Hg3SeTe2 (space group Imm2) by PET-MAD-S 1.6 (machine-learned potential) -> mean atomic volume 33.6 Å3/atom
In2ZrN2S2 (space group #187) by PBE -> mean atomic volume 18.2 Å3/atom
In3GaO6 (space group #146) by PET-OMAD-S (machine-learned potential) -> mean atomic volume 11.9 Å3/atom
LaIr3GeSi (space group #191), -4.5% (0001) biaxial strain by PET-OMat-S (machine-learned potential) -> mean atomic volume 16.5 Å3/atom
InGa2P3 (space group R3) by PET-OMAD-S (machine-learned potential) -> mean atomic volume 21.8 Å3/atom
CrCuSeTe (space group P3m1) by MACE-MPA-0 (machine-learned potential) -> mean atomic volume 19.9 Å3/atom
Mo4S3Te5 (space group #8) by rVV10 -> mean atomic volume 23.8 Å3/atom
Ni3Fe (space group #12), -0.5% (001) biaxial strain by MACE-MPA-0 (machine-learned potential) -> mean atomic volume 11.1 Å3/atom [measured: unstrained Ni3Fe (Pm-3m): volume = 11.14 Å³/atom (diffraction)]